Calculated properties

Compound	Space group	Case	lab value	Method	Remark	Result
triclinic rubidium lead oxide Rb2Pb4O7	P-1, No. 2	(010)-oriented surface	-	r²SCAN	-	valence band maximum below the vacuum level 4.68 eV
tetragonal titanium niobium nitride Ti4NbN4	I4/m, No. 87	-	-	r2SCAN, from the Fermi surface	-	average plasma frequency ωp 3.69 eV
K2PdSe2	Immm	-	-	HSE06	-	calculated minimum direct band gap 2.37 eV
rhombohedral gallium sulfide GaS	R-3m, No. 166	-	GaS (3-layer polytype, R-3m): band gap 2.55 eV (film, room-temperature photoluminescence)	r2SCAN+D4	-	calculated band-gap energy 2.00 eV
tetragonal OPb	-	-	-	G0W0 from r2SCAN	-	electron complexity factor (G0W0) 2.3; G₀W₀ conduction-band effective mass in the light-mass direction 0.36 m₀; G0W0 electron effective mass along the heaviest direction 0.43 m₀; assured electron Fermi-surface complexity factor Nv*K* at the G₀W₀ level 2.3; assured DOS mass md* for electrons from G₀W₀ 0.66 m₀
triclinic strontium aluminum oxide Sr3Al2O6	P1, No. 1	-	-	HSE06	-	atomic volume 17.2 Å³ per atom
rhombohedral La-Th compound La2Th3	R-3m, No. 166	-	-	r2SCAN+rVV10	-	G 16 GPa; modulus of elasticity in tension 42 GPa
orthorhombic lithium calcium nitride LiCaN	Pnma, No. 62	-	-	HSE06	-	calculated minimum direct band gap 2.43 eV
Sr4In3Ge	Pmm2	-	-	r²SCAN	-	net magnetic moment μ 0.00 μ_B/atom
tetragonal vanadium iron germanide VFe6Ge	P4/mmm, No. 123	-	-	r2SCAN+DMFT at 600 K with a fixed double counting, paramagnetic, with an assumed rate for phonons	-	DMFT resistivity at 600 K 161 μΩ cm; paramagnetic DMFT Seebeck coefficient at 600 K -19 uV/K
Ag2HgI4	P-42m	-	Ag2HgI4 (I-4): band gap 2.45 eV (nanostructure, diffuse reflectance)	HSE06	-	calculated minimum direct band gap 2.03 eV; bandgap calculated with spin–orbit coupling (SOC) 1.74 eV
monoclinic bismuth zinc oxide Bi4ZnO9	P2/c, No. 13	-	-	r²SCAN	-	net magnetic moment μ 0.00 μ_B/atom
orthorhombic CuS2Sb	Pnma, No. 62	-	thermal conductivity 1.5 W/(m K) (300 K)	r2SCAN+rVV10	-	κ_lat along the a axis at 300 K from the phonon Boltzmann equation in r2SCAN 3.61 W/(m·K); b-axis lattice thermal conductivity at 300 K from the Boltzmann transport equation with r2SCAN 4.81 W/(m·K); κL along c at 300 K (r2SCAN-BTE) 2.03 W/(m·K); phonon mean free path at 50% cumulative lattice thermal conductivity at 300 K (BTE, r2SCAN) 68.1 nm; average lattice thermal conductivity κL at 300 K without isotope scattering (Boltzmann transport equation, r2SCAN) 3.50 W/(m·K); four-phonon (4ph) share of scattering among the phonons responsible for heat transport at 300 K from the Peierls–Boltzmann equation in r2SCAN 15.0 %
monoclinic zirconium tin oxide ZrSnO4	P2/c, No. 13	-	-	r2SCANh	-	high-frequency dielectric constant ε∞ 4.17; lowest Γ-point optical vibrational wavenumber 138 cm-1; maximum zone-center phonon frequency with LO-TO splitting 768 cm-1
orthorhombic hafnium tin oxide HfSnO4	Cmmm, No. 65	-	-	r²SCAN	-	high-frequency dielectric constant ε∞ 4.18; wavenumber of the softest optical phonon 121 cm-1; maximum zone-center phonon frequency with LO-TO splitting 778 cm-1
L21 MnNi2Sn	-	-	-	r2SCAN+DMFT at 600 K with a fixed double counting	sensitive to the assumed scattering	DMFT power factor in the paramagnetic state at 600 K 5.2 μW/(cm K²)